{"compound": "Ba2CdAuZn4", "space_group": "Pm", "method": "r2SCAN", "volume per atom [Å³/atom]": 24.1}
{"compound": "C18F12", "space_group": "C2/c, monoclinic", "method": "HSE06+D3", "remark": "doubtful: it relaxed to a cell whose proportions differ from the given one's by over 8%", "calculated minimum direct band gap [eV]": 3.336}
{"compound": "ordered MgSi0.25Ge0.75N2", "space_group": "P-4, tetragonal", "method": "PET-OMAD-S (machine-learned potential)", "remark": "without LO-TO splitting", "maximum zone-center phonon frequency (no LO-TO splitting) [cm⁻¹]": 836}
{"compound": "Ga2SeTe2", "space_group": "Imm2, orthorhombic", "system": "uniaxial strain ∥ [100]: +2.25%, transverse dimensions constant", "method": "PBEsol", "electron effective mass [mₑ]": 0.11}
{"compound": "Zn3Ni4Fe", "space_group": "P4/mmm, tetragonal", "system": "+1% isotropic strain within the (001) plane", "method": "r2SCAN", "total magnetic moment per atom [μ_B/atom]": 0.48}
{"compound": "iron monoboride", "space_group": "P-6m2, hexagonal", "method": "HSE12s", "volume per atom [Å³/atom]": 7.7, "experiment": "FeB (Pnma): volume 8.23 Å³/atom (300 K, diffraction)"}
{"compound": "Mg2TeO5", "space_group": "Cmcm", "method": "HSE06", "threshold energy for strong absorption (10 per micrometer) [eV]": 5.487, "optical reflectivity at a wavelength of 589 nm [%]": 7.219, "n at 589 nm": 1.735, "extinction coefficient k at 589 nm": 0.000, "n at 193 nm": 1.960, "extinction coefficient k at 193 nm": 0.530}
{"compound": "ordered SnTe0.5Se0.5", "space_group": "P-6m2, hexagonal", "method": "SevenNet-l3i5 (machine-learned potential)", "enthalpy of formation [eV/atom]": -0.31}
{"compound": "Ga5IrLa", "space_group": "P4/mmm, tetragonal", "method": "PET-OMat-S (machine-learned potential)", "lowest Γ-point phonon frequency excluding acoustic modes (imaginary reported as negative) [cm⁻¹]": 69.71}
{"compound": "MoMnFeZn", "space_group": "F-43m", "system": "-4.5% biaxial strain in the (001) plane", "method": "CHGNet 0.3.0 (machine-learned potential)", "volume per atom [Å³/atom]": 13.0}
{"compound": "In2AlMnEu", "space_group": "P4/mmm, tetragonal", "method": "r2SCAN", "remark": "doubtful", "volume per atom [Å³/atom]": 24.2}
{"compound": "Al5PdY", "space_group": "P4/mmm, tetragonal", "method": "LDA", "density of states N(E) averaged over approximately E_F ± 0.2 eV [states/eV per atom]": 0.319}
{"compound": "ordered Ta0.5Nb0.5W0.5Mo0.5", "space_group": "F-43m, cubic", "system": "uniaxial strain ∥ [001]: +2.25%, transverse dimensions constant", "method": "r2SCAN", "calculated bandgap [eV]": 0.00}
{"compound": "ZnNi9Sb2", "space_group": "P4/mmm, tetragonal", "method": "vdW-DF2", "volume per atom [Å³/atom]": 13.5}
{"compound": "lanthanum stannate", "space_group": "Fd-3m, cubic", "system": "under +1.5% shear between [001] and [110]", "method": "HSE06", "calculated minimum direct band gap [eV]": 4.481, "E_strain [meV atom⁻¹]": 0.873, "shear stress [GPa]": 1.364, "experiment": "unstrained La2Sn2O7 (cubic, Fd-3m): optical gap 3.93 eV (hydrothermal powder, 13 nm crystallites, from absorption edge, UV-vis diffuse reflectance)"}
{"compound": "Zn3Pt", "space_group": "I4/mmm, tetragonal", "method": "PET-OMat-S (machine-learned potential)", "enthalpy of formation [eV/atom]": -0.40}
{"compound": "CuCo2Ta3", "space_group": "P4/mmm, tetragonal", "method": "HSE06", "enthalpy of formation [eV/atom]": 0.22}
{"compound": "RuFe2Al3", "space_group": "P4/mmm", "method": "PBEsol", "cell parameter a [Å]": 2.906, "cell length c [Å]": 8.621, "density [g/cm^3]": 6.699, "average nearest-neighbor distance ⟨d_NN⟩ [Å]": 2.494}
{"compound": "Al4NiCo5Nb2", "space_group": "I4/mmm, tetragonal", "method": "HSE12s", "volume per atom [Å³/atom]": 11.9}
{"compound": "C5H9NSe3S", "space_group": "P1", "method": "MACE-MPA-0+D3(BJ) (machine-learned potential)", "volume per atom [Å³/atom]": 14.1}
{"compound": "PdNiSr2Te4", "space_group": "C2/m, monoclinic", "method": "PBEsol", "enthalpy of formation [eV/atom]": -0.80}
{"compound": "CdI2-type silicon(IV) sulfide", "system": "under +2.25% shear between [0001] and [11-20]", "method": "LDA", "calculated bandgap [eV]": 1.22}
{"compound": "AlKSeS", "space_group": "P1, triclinic", "method": "PBE0", "calculated bandgap [eV]": 4.74}
{"compound": "Sn4Ag2Cu", "space_group": "C2/m, monoclinic", "method": "PET-OMat-S (machine-learned potential)", "remark": "without LO-TO splitting", "maximum zone-center phonon frequency (no LO-TO splitting) [cm⁻¹]": 163}
{"compound": "C6At6", "space_group": "P2_1/c, monoclinic", "method": "r²SCAN+D3(BJ)", "Debye temperature from elastic constants [K]": 133.8}
{"compound": "zircon-type gadolinium orthovanadate", "system": "+1% axial strain in the [110] direction", "method": "MACE-MPA-0 (machine-learned potential)", "E_strain [meV atom⁻¹]": 0.225, "uniaxial stress (+ tensile, − compressive) [GPa]": 0.509}
{"compound": "SnHgSeTe", "space_group": "Amm2, orthorhombic", "method": "r²SCAN+rVV10", "cell parameter a [Å]": 4.186, "length of lattice vector b [Å]": 4.082, "cell length c [Å]": 13.29, "density [g/cm^3]": 7.692, "average nearest-neighbor distance ⟨d_NN⟩ [Å]": 2.813, "minimum Hg–neighbor distance d_min [Å]": 2.926}
{"compound": "C6H8N2O3", "space_group": "C2/c, monoclinic", "system": "under 3 GPa pressure", "method": "r²SCAN+D3(BJ)", "remark": "doubtful", "electron effective mass [mₑ]": 3.24}
{"compound": "C14H8ClNO2", "space_group": "P2_12_12_1, orthorhombic", "system": "under 1.5 GPa pressure", "method": "HSE06+D3(BJ)", "remark": "doubtful: the cell isn't fully relaxed", "calculated bandgap [eV]": 2.74}
{"compound": "B2 rhodium aluminide", "system": "(001) plane strained biaxially by +1.5%, remaining dimensions unchanged", "method": "PBEsol", "calculated bandgap [eV]": 0.00}
{"compound": "Cd2AgPt3", "space_group": "P4/mmm, tetragonal", "system": "cell parameters taken from Pt3AgZn2", "method": "r2SCAN", "optical reflectivity at a wavelength of 589 nm [%]": 58.47, "n at 589 nm": 2.552, "extinction coefficient k at 589 nm": 3.458, "n at 193 nm": 1.489, "extinction coefficient k at 193 nm": 1.555}
{"compound": "Sn3NiRu2", "space_group": "Cmmm, orthorhombic", "system": "cell parameters taken from Fe2NiSn3", "method": "BEEF-vdW", "total magnetic moment per atom [μ_B/atom]": 0.19}